compound & space group & case & method & remark & result & lab value \\
\hline
tetragonal ordered MgSn0.5Si0.5N2 & I-4 & aluminum-for-silicon substitution (AlSi), under -1.5% of biaxial strain in the (001) plane, 1 in 4 & DFT (PBEsol) & - & computed widest gap near the Fermi level 2.108 eV; computed gap between filled and empty levels 0.000 eV & - \\
V2CdBr6 (vanadium cadmium bromide) & - & titanium-for-vanadium substitution (Ti_V) in a sheet, 1 in 10 & HISS & - & computed widest gap near the Fermi level 3.648 eV; computed gap between filled and empty levels 3.648 eV; net spin moment of the cell 29 μB; largest spin moment on one atom 2.758 μB & - \\
rhombohedral NaBiHf2O6 (sodium bismuth hafnium oxide) & R3 & neutral antisite sodium on the hafnium sublattice (NaHf) (site 2 of 2), 40-atom cell & HISS & - & computed widest gap near the Fermi level 2.422 eV; computed gap between filled and empty levels 1.617 eV; net spin moment of the cell 1 μB; largest spin moment on one atom 0.238 μB & - \\
monoclinic Cs2LaBiSe4 (cesium lanthanum bismuth selenide) & P2/m & zinc-for-bismuth substitution (ZnBi), 1 in 4 & hybrid DFT (HSE06) & doubtful: the k-mesh, or the interpolation on it, may be too coarse & computed widest gap near the Fermi level 2.579 eV; computed gap between filled and empty levels 0.000 eV & - \\
orthorhombic Na2MgAlF7 (sodium magnesium aluminum fluoride) & Imma & - & PBE0 & - & computed widest gap near the Fermi level 9.938 eV; computed gap between filled and empty levels 9.938 eV & - \\
rhombohedral Cs2InBiI6 (cesium indium bismuth iodide) & R-3 & antimony-for-bismuth substitution (SbBi), 1 in 4 & RS-DDH & - & computed widest gap near the Fermi level 1.580 eV; computed gap between filled and empty levels 1.580 eV & - \\
tetragonal ordered Mg0.5Zn0.5SnAs2 & I-4 & indium-for-magnesium substitution (InMg), 1 in 5 & hybrid DFT (HSE06) & - & computed widest gap near the Fermi level 0.733 eV; computed gap between filled and empty levels 0.000 eV & - \\
orthorhombic ordered CdS0.5Se0.5 & Pmm2 & - & hybrid DFT (HSE06) & - & computed widest gap near the Fermi level 1.675 eV; computed gap between filled and empty levels 1.675 eV & - \\
Zr2TiSn2Se10 & P3m1 & neutral Se vacancy (site 7 of 10), 45-atom cell & DFT (r2SCAN) & - & computed widest gap near the Fermi level 0.322 eV; computed gap between filled and empty levels 0.322 eV & - \\
Ti2MnF9 & P-3m1 & O substituting for F (next to 1 Mn and 1 Ti), 1 in 27 & hybrid DFT (HSE06) & - & computed widest gap near the Fermi level 1.622 eV; computed gap between filled and empty levels 0.457 eV; net spin moment of the cell 17 μB; largest spin moment on one atom 4.419 μB & - \\
calcium metagermanate perovskite & Pnma & - & TASK & - & computed widest gap near the Fermi level 3.618 eV; computed gap between filled and empty levels 3.618 eV & - \\
Cu2ZnSnS4 & I-4 & Ir substituting for Sn, 1 in 4 & DFT (r2SCAN) & doubtful & computed widest gap near the Fermi level 0.341 eV & - \\
trigonal Zr2Sn2PtS10 (zirconium tin platinum sulfide) & P-3m1 & neutral lithium interstitial defect (Li_i), 45-atom cell & r²SCAN+D3(BJ) & doubtful & computed widest gap near the Fermi level 0.572 eV & - \\
monoclinic H6AlO4Br & C2/c & chlorine-for-bromine substitution (ClBr), 1 in 4 & hybrid DFT (HSE06) & - & computed widest gap near the Fermi level 6.235 eV; computed gap between filled and empty levels 6.235 eV & - \\
rhombohedral CsClF2 & R-3m & iodine-for-chlorine substitution (ICl), 1 in 8 & DSH & - & computed widest gap near the Fermi level 7.873 eV; computed gap between filled and empty levels 7.873 eV & - \\
thortveitite (scandium pyrosilicate) & - & ruthenium-for-silicon substitution (RuSi), 1 in 8 & hybrid DFT (HSE06) & - & computed widest gap near the Fermi level 2.947 eV; computed gap between filled and empty levels 2.947 eV & - \\
Pb6SnSe4Te3 & Cm & - & SOGGA11-X & - & computed widest gap near the Fermi level 2.053 eV; computed gap between filled and empty levels 2.053 eV & - \\
monoclinic KLaSiS4 & P21 & strontium-for-potassium substitution (SrK), 1 in 4 & r²SCAN+rVV10 & - & computed widest gap near the Fermi level 2.864 eV; computed gap between filled and empty levels 0.000 eV & - \\
monoclinic SrCuTaS4 (strontium copper tantalum sulfide) & P21/m & magnesium-for-copper substitution (MgCu), 1 in 4 & DD-RSH-CAM & - & computed widest gap near the Fermi level 2.117 eV; computed gap between filled and empty levels 1.721 eV; net spin moment of the cell 1 μB; largest spin moment on one atom 0.495 μB & - \\
MoSeTe & P-3m1 & - & r²SCAN+rVV10 & - & computed widest gap near the Fermi level 0.510 eV; computed gap between filled and empty levels 0.510 eV & - \\
KHS & R3m & Rb substituting for K, 1 in 12 & DD-RSH-CAM & - & computed widest gap near the Fermi level 6.224 eV; computed gap between filled and empty levels 6.224 eV & - \\
trigonal K3Ta2BiO9 (potassium tantalum bismuth oxide) & P-3m1 & tungsten-for-tantalum substitution (WTa), 1 in 4 & hybrid DFT (HSE06) & - & computed widest gap near the Fermi level 0.755 eV; computed gap between filled and empty levels 0.640 eV; net spin moment of the cell 1 μB; largest spin moment on one atom 0.257 μB & - \\
4H-lead diiodide & - & bismuth-for-lead substitution (BiPb), 25% Bi & hybrid DFT (HSE06) & doubtful: the run may have ended in a false, metastable or unconverged electronic or spin state & computed widest gap near the Fermi level 1.658 eV; computed gap between filled and empty levels 0.000 eV; net spin moment of the cell 0.125 μB; largest spin moment on one atom 0.075 μB & PbI2 (P63mc): band gap 2.44 eV (nanostructure, 27 nm, band-edge photoluminescence peak wavelength) \\
rhombohedral RbSr2O6I & R-3 & - & hybrid DFT (HSE06) & - & computed widest gap near the Fermi level 4.630 eV; computed gap between filled and empty levels 4.630 eV & - \\